{"formula": "ZrSnSe4", "sg": "C2/m", "case": "2D sheet, 1 layer", "xc": "PBE+D3(BJ)", "energy of cleavage [J/m²]": 0.4}
{"formula": "arsenic(III) selenide", "case": "neutral As vacancy defect (3-fold site) in a sheet, 30-atom cell, Se-rich", "xc": "DFT (PBE)", "formation energy E_f [eV]": 1.7}
{"formula": "ordered GeS0.5Se0.5", "sg": "Pmc2_1", "case": "2D sheet, 3 layers", "xc": "optB86b-vdW", "remark": "doubtful", "VBM depth below vacuum [eV]": 4.7, "experiment": "GeS0.5Se0.5 (alloy, Pnma): ionisation energy 5.6 eV (XPS)"}
{"formula": "(110)-oriented RhPt surface", "sg": "P4/mmm", "case": "7.7 Å film", "xc": "revPBE", "remark": "doubtful: it includes the strain energy of another functional's geometry", "surface energy γ [J/m²]": 1.8}